First-principles data

WC run on NaO2Br (space group P21/c), (010) surface, 5.7 Å film finished: calculated band gap = 2.05 eV
r2SCAN run on HgCr2Se4 (space group I41/amd), Au substituting for Hg, 1 in 4 finished: lattice constant a = 7.620 Å, lattice constant c = 10.79 Å, mean distance from the doped site to its 4 nearest neighbours = 2.565 Å, change in volume per atom = -1.329 %
r2SCAN run on WSiC2 (space group R3m) finished: formation energy = 0.24 eV/atom
HSE06 run on Al2As4In5Sb3 (space group #8), neutral As_Sb defect (next to 4 In), pure-element reservoirs, 28-atom supercell (remark: doubtful: it includes the strain energy of another functional's geometry) finished: formation energy = -0.38 eV
r2SCAN run on Pt3Si2Sr (space group #194), Co_Pt defect (7-fold site), substituted fraction x = 1/18 finished: substitution energy = 1.42 eV
r2SCAN run on AlBaCaO6Ru (space group #216) (remark: not the ground state) finished: formation energy = -2.52 eV/atom
HSE06 run on (11-20) CuGa2Ni3Zr2 surface (space group #156), 6.1 Å slab finished: density of states within about 0.2 eV of the Fermi level = 0.613 states/eV per atom
HSE06 run on As2CaFeNi, film with its surfaces parallel to the (100) planes, approx. thickness 8 Å, Sb instead of the outermost As finished: calculated band gap = 0.00 eV
PBEsol run on (110) ordered SrPtGa0.5Al0.5 surface (space group #72), 11.4 Å slab finished: work function = 3.14 eV
PBEsol run on ScZrIrAg (space group F-43m), (110) surface, 9.3 Å film finished: calculated band gap = 0.00 eV
PBEsol run on Ti5CuSb2 (space group C2/c), Zn substituting for Cu, 1 in 4 finished: substitution energy = -0.41 eV
HSE06 run on Cd3HgTe6Zn2 (space group #156), neutral Cu_i defect, 36-atom supercell (remark: doubtful) finished: calculated widest gap near the Fermi level = 0.981 eV
PBEsol run on MgPb3S8Sn3Zn (space group #8) (remark: doubtful: the cell and its end members may not have kept one structure) finished: energy of mixing from Pb3Mg2Sn3S8 and Pb3Zn2Sn3S8 in the Cm structure = 17.12 meV/atom
PBEsol run on HgMgTe3Zn (space group #8) finished: bulk modulus = 42 GPa
BEEF-vdW run on Rh4Ni (space group I4/m) finished: density of states within about 0.4 eV of the Fermi level = 1.565 states/eV per atom
r2SCAN+D3(BJ)-ATM run on Ti3Nb2Al2C3 (space group R-3m), neutral Nb-on-Al antisite, 40-atom cell, from the pure elements finished: formation energy = 1.61 eV
MACE-MPA-0 (machine-learned potential) run on ceria (CeO2) (space group Fm-3m) finished: volume = 13.6 Å³/atom [experimental value: volume = 13.18 Å³/atom (298 K, diffraction)]
LDA run on SnTi3 (space group #139) (remark: doubtful: it includes the strain energy of another functional's geometry) finished: formation energy = -0.29 eV/atom
SG4 run on KLaSiSe4 (space group P21), In substituting for Si, 1 in 4 finished: substitution energy = 1.42 eV
rigid-ion Morse (force field) run on CoTiO3 (space group R-3), (0001) surface, 13.8 Å film finished: surface energy = 0.98 J/m2
PBEsol+U run on RbMgCrF6 (space group P312), (11-20) surface, 10.5 Å film finished: ionization potential = 7.10 eV
HISS run on Ca2P3Pd2Pt2 (space group #119), neutral V_P defect (5-fold site), 36-atom supercell finished: density of states within about 0.4 eV of the Fermi level = 0.291 states/eV per atom
PBEsol run on ErTlSe2 (space group R-3m), (11-20) surface, 4.1 Å film finished: largest spin moment on one atom = 2.713 μB
HSE06 run on (110) CoGaMnNb surface (space group #216), 6.2 Å slab (remark: doubtful) finished: work function = 4.54 eV
PET-OMAD-S (machine-learned potential) run on ellisite (AsS3Tl3) finished: formation energy = -0.28 eV/atom
LDA run on ordered YbNi2As1.5P0.5 (space group #38) (remark: doubtful: it includes the strain energy of another functional's geometry) finished: energy of mixing from YbNi2P2 and YbNi2As2 in the I4/mmm structure = 1.399 meV/atom
PBEsol run on Ag6Au5Sn (space group #71), neutral Au_Ag defect (next to 4 Ag, 6 Au and 2 Sn), pure-element reservoirs, 36-atom supercell finished: formation energy = 0.02 eV
TM run on (010) MgNiSi surface (space group #62), 7.9 Å slab finished: density of states within about 0.2 eV of the Fermi level = 0.442 states/eV per atom
PET-OMat-S (machine-learned potential) run on U2Ir2In (space group P4/mbm) finished: volume = 20.9 Å³/atom
HSE06 run on Fe3Pt4Ti2 (space group #12) finished: magnetic moment = 1.04 μB/atom
r2SCAN run on WMo2VTe8 (space group Pmm2), neutral Te vacancy (site 3 of 4), 24-atom cell (remark: doubtful: the cell, or its vacuum, may be too small for this result) finished: density of states within about 0.4 eV of the Fermi level = 0.290 states/eV per atom, spin polarisation near the Fermi level = 6.81 %, net spin moment of the cell = 1.479 μB, largest spin moment on one atom = 1.787 μB
PBEsol run on ordered LaAgSi0.5Sn0.5 (space group #156) finished: volume = 24.1 Å³/atom